{"compound": "TiCl4", "space_group": "P2/c", "method": "MACE-MPA-0+D3(BJ) (machine-learned potential)", "ΔE_f [eV atom⁻¹]": -1.76}
{"compound": "WS2", "system": "isolated sheet, two layers, parallel, S over S", "method": "PBE+D3(BJ)", "IP [eV]": 5.51}
{"compound": "InGaS2", "space_group": "Pmn21", "method": "HSE06@PBE", "theoretical energy band gap [eV]": 1.99}
{"compound": "BiNb3TaAsP2", "space_group": "Pmm2", "system": "1 + 1 superlattice", "method": "DFT (PBEsol)", "electronic density of states near the Fermi level (within about 0.4 eV) [states/eV per atom]": 0.384}
{"compound": "InSe", "system": "isolated sheet, two layers, turned 180°, Se over In", "method": "PET-MAD-S 1.6+D3(BJ) (machine-learned potential)", "bilayer E_bind per unit area [J/m²]": 0.304}
{"compound": "HfS2", "system": "isolated sheet, two layers, parallel, S over Hf", "method": "PBE+D3(BJ)", "E_vac − E_CBM [eV]": 5.26}
{"compound": "hexagonal BiNa3", "space_group": "P63/mmc", "method": "DFT-LDA", "theoretical energy band gap [eV]": 0.00, "observed": "BiNa3 (P63/mmc): band gap = 0.36 eV (film, 1 layer, 5 K, scanning tunnelling spectroscopy)"}
{"compound": "Li2Rb2SeS", "space_group": "P21/m", "system": "4 + 4 superlattice", "method": "r2SCAN meta-GGA", "Se–neighbour distance averaged over the 4 closest atoms [Å]": 2.655, "S–neighbour distance averaged over the 4 closest atoms [Å]": 2.560}
{"compound": "Ba2TeSe", "space_group": "P4/nmm", "system": "4 + 4 superlattice", "method": "DFT (PBE)", "m_h* (harmonic average over directions) [m_e]": 0.398}
{"compound": "GeBiSbTe4", "system": "isolated sheet", "method": "rev-vdW-DF2", "ΔE_f [eV atom⁻¹]": -0.09}
{"compound": "ordered Sc0.5Al0.5N", "space_group": "I41/amd", "method": "DFT (PBEsol)", "V/N [Å³ per atom]": 9.9}
{"compound": "CuAu-ordered Al0.5Ga0.5As", "method": "r2SCAN meta-GGA", "theoretical energy band gap [eV]": 1.46}